Formula, Symmetry, Case, experimental value, Functional, Remark, Result
Sc3TlS5, P2_1/m, -, -, r2SCAN meta-GGA, -, density 3.99 g/cm³; energy above competing phases 9 meV/atom; cohesive energy 5.14 eV/atom
SrSc2O4 (strontium scandate), Cmcm, (131) surface, -, r2SCAN meta-GGA, -, surface energy 1.11 J/m2
Al3BC3, R3c, -, -, HSE06 with spin-orbit coupling, -, excess of the least direct gap over the band gap by HSE06 with spin-orbit coupling 0.43 eV; narrowing of HSE06's band gap by spin-orbit coupling 0.00 eV
WMgN2 (0001), P6_3/mmc, -, -, r2SCAN+rVV10, -, ionization energy 3.77 eV
Rb2UO2Cl4·2H2O, P-1, -, -, HSE06 hybrid DFT, -, calculated least direct gap 4.26 eV; calculated band gap with spin-orbit coupling 3.92 eV
Ru2PrSi2, P4/nmm, -, -, r2SCAN meta-GGA, -, energy of formation -0.77 eV/atom
Ga7P7H3Cl3, Cm, -, -, r2SCAN+rVV10, -, net moment 0.00 μB/atom
Sn3In2Mg3As8, P-42m, -, -, r2SCAN+rVV10, -, shear modulus 23 GPa; Young's modulus 61 GPa
Ho2Cu3ScO6, P63/mcm, -, -, HSE06 hybrid DFT, 4f levels left out, calculated least direct gap 3.93 eV
Al5Pd3 (10-14), R-3m, -, -, r2SCAN meta-GGA, -, surface energy 1.26 J/m2
In5Se, C2/m, -, -, r2SCAN+rVV10, -, shear modulus 14 GPa; Young's modulus 37 GPa
ZnSeO3, Pnma, -, ZnSeO3 (Pbca): volume = 13.40 Å³/atom (diffraction), HSE06 hybrid DFT, -, volume 11.6 Å³/atom